compound	symmetry	expt.	functional	result
CsMnBr$_{3}$	#194	a = 7.618, c = 6.519 Å (powder X-ray diffraction)	vdW-DF-cx	cell parameter a 7.547 Å; lattice parameter c 6.341 Å
KB$_{3}$O$_{5}$	#14	-	PBEsol	cell parameter a 9.331 Å; lattice constant b 6.668 Å; lattice parameter c 21.142 Å; interaxial angle β 94.14 °